Computed values

compound; space group; system; theory; remark; result; experiment
Be₄Si₂PN₇; C2; -; DFT (r2SCAN); -; ΔHf -1.30 eV/atom; -
Ti₃O₄; Pnma; -; DFT (r2SCAN); -; calculated minimum vertical gap between the valence and conduction bands 0.47 eV; -
Ti₃B₄C; R3̄m; -; DFT (r2SCAN); -; ΔHf -1.07 eV/atom; -
orthorhombic CaHfO3; Pnma; -; DFT (r2SCAN); -; lattice thermal conductivity along the most conductive direction at 300 K (BTE, r2SCAN) 5.26 W/m-K; -
chalcopyrite CuAlS₂; -; carriers: electrons; a model fitted to full electron-phonon transport (PBEsol, on bands fitted to HSE06's); -; optimized power factor S²σ for electron doping (directional mean, model calibrated on full matrix elements) 9.0 μW/(cm K²); -
Fe2VAl; Fm-3m; -; DFT (r2SCAN); -; "rigidity modulus 164 GPa; elastic modulus 400 GPa"; -
CaRhSn₂; Cmcm; -; DFT (r2SCAN); -; calculated VBM–CBM gap 0.00 eV; -
α-P₃N₅; C2/c; -; DFT (r2SCAN); -; volume 12.3 Å³/atom; P3N5 (Imm2): volume 9.25 Å³/atom (diffraction)
Mo₄N₃H(101̄3) surface; P6₃/mmc; -; DFT-PBEsol; -; surface energy per unit area 2.59 J m-2; -
Tm₂CdO₂Cl₄; P3̄m1; -; r2SCAN+D4; -; volume 20.5 Å³/atom; -
In4SeS3; R3m; -; r2SCAN+rVV10; -; magnetic moment per atom 0.00 μB/atom; -
Sr₃LaTi₄N₈; Pmm2; -; DFT (r2SCAN); -; "smallest principal plasma frequency 1.29 eV; intraband plasma frequency maximised over crystal directions 2.34 eV; unscreened plasma frequency along a 2.34 eV; plasma frequency ωp along b 1.29 eV; c-axis plasma frequency 1.30 eV; RMS Fermi velocity vF,rms 2.79 10⁵ m/s"; -
Ru7B3; P63mc; -; DFT (r2SCAN); -; "ρ 10.84 g/cm^3; energy relative to competing phases 72 meV atom⁻¹; cohesive energy of the solid 6.41 eV/atom; DOS at EF 0.81 per eV per atom"; density 10.789 g/cm³ (X-ray)
NiSb2O6; P42/mnm; (100) surface; r2SCAN+U; -; surface energy per unit area 1.48 J m-2; -
Ti₄P₃S; P3̄m1; -; DFT (r2SCAN); -; bulk modulus K 144 GPa; -
SbTe₂; P3̄m1; -; rev-vdW-DF2; -; calculated VBM–CBM gap 0.00 eV; -
FePd₄(121) surface; I4/m; -; DFT (r2SCAN); -; WF 4.91 eV; -
ordered Ga₀.₂₅Al₀.₇₅N; Pmn2₁; -; hybrid DFT (HSE06); -; BTE-calculated κ_latt in the direction of easiest heat flow at 300 K (DFT-HSE06) 125.35 W/m-K; -
KNa₅AlAs₃; P1̄; temperature: 300; Boltzmann equation in PET-MAD, on a structure that the potential relaxed and DFT didn't; -; average phonon linewidth as a percentage of frequency at 300 K from a BTE calculation with a machine learning potential (MLP) 12.98 %; -
(H₃O)NO₃; R3̄; -; r2SCAN+rVV10; -; bulk modulus K 15 GPa; -
BaMg₂Zn₄; I4/mmm; -; DFT (r2SCAN); -; "middle principal plasma frequency normalised by the highest 0.86; planar-surface αs 30 %; visible light transmittance of a film 10 nm thick 16 %; plasmonic figure of merit −ε′/ε″ at 350 nm 1.55; reflectivity R(λ = 350 nm) 74 %; polarization contrast in reflectance at 350 nm 4 points"; -
ZnAs₂; P2₁/c; -; derived from AMSET without the carriers' screening of phonons (r2SCAN's bands fitted to HSE06's, with spin-orbit coupling), and from the phonons' Boltzmann equation (r2SCAN); -; ZT_max (n-type, T = 600 K, κph scaled from 300 K) 0.16; -
Ni2Cr2Ge2O9; P-3c1; (01-12) surface; DFT (r2SCAN); -; VBM depth below vacuum 5.56 eV; -
RuRh3In4; Cmmm; -; DFT (r2SCAN); -; electrical resistivity due to phonon scattering at 300 K in the direction of highest conductivity (r²SCAN plus any spin-orbit coupling correction) 4.09 μΩ-cm; -
SiAs₁₂O₂₀; I4̄; wavelength: 248, thickness: 2000, diameter: 50, bias: 3, gap: HSE06, bands: semilocal; AMSET (on r2SCAN's bands); -; "electron mobility (μe) in the PD 4.0 cm²/(V s); μh (photodiode) 2.7 cm²/(V s)"; -
Ac₄SbS₃; C2/m; -; DFT (r2SCAN); -; "rigidity modulus 36 GPa; elastic modulus 92 GPa"; -
zinc-blende HgS; -; -; Boltzmann transport with scattering in proportion to the density of states (r2SCAN's bands fitted to HSE06's, with spin-orbit coupling); -; thermoelectric power for 10²⁰ holes/cm³ at 300 K in the DOS scattering model 131 uV/K; -
SrBeI₄; Pnma; -; r2SCAN+rVV10; -; "ρ 4.41 g/cm^3; energy relative to competing phases 46 meV atom⁻¹; cohesive energy of the solid 3.17 eV/atom"; -
ZnBe₂₆O₂₇; F4̄3m; temperature: 300; DFT (r2SCAN); -; "lattice thermal conductivity along the most conductive direction at 300 K (BTE, r2SCAN) 84.39 W/m-K; average lattice thermal conductivity κL at 300 K without isotope scattering (Boltzmann transport equation, r2SCAN) 89.97 W/m-K; four-phonon (4ph) share of scattering among the phonons responsible for heat transport at 300 K from the Peierls–Boltzmann equation in r2SCAN 2.9 %; mean free path above which phonons carry half of the heat at 300 K (Boltzmann transport, r²SCAN) 66.6 nm; r2SCAN-BTE κl ∥ a at 300 K 84.39 W/m-K; lattice contribution to the thermal conductivity along b at 300 K (Boltzmann transport, r2SCAN meta-GGA) 84.39 W/m-K"; -
2H-SiC; P63mc; -; TASK; -; calculated VBM–CBM gap 3.06 eV; band gap 3.2 eV (2H)
Mn4FeTe5; R-3m; double counting: fixed, bands: r2scan, kelvin: 600, wavelength: 5000; r2SCAN+DMFT at 600 K with no U on the anions and a fixed double counting; as a metal, which may be false; "energy gap of the paramagnetic phase in the DMFT optical-response calculation 0.0 eV; DMFT reflectance at 5000 nm 71 %; α(5000 nm) from DMFT 14.5 per μm; DMFT optical spectral weight below 0.5 eV relative to band theory 53 %; share of incident solar energy absorbed by a flat surface in DMFT 55 %; visible light transmittance of a 10 nm metal film (DMFT) 41 %"; -
RhBO₃; R3̄c; -; r2SCAN, quasi-harmonic to first order; -; "average linear CTE at 300 K (r2SCAN) 4.2 ×10⁻⁶ K⁻¹; linear thermal expansivity α averaged from 300 K to 1000 K using the r2SCAN meta-GGA 5.8 ×10⁻⁶ K⁻¹; r2SCAN Grüneisen parameter γ at 300 K 1.00; (∂P/∂T)_V at 300 K (r2SCAN) 2.70 MPa/K"; -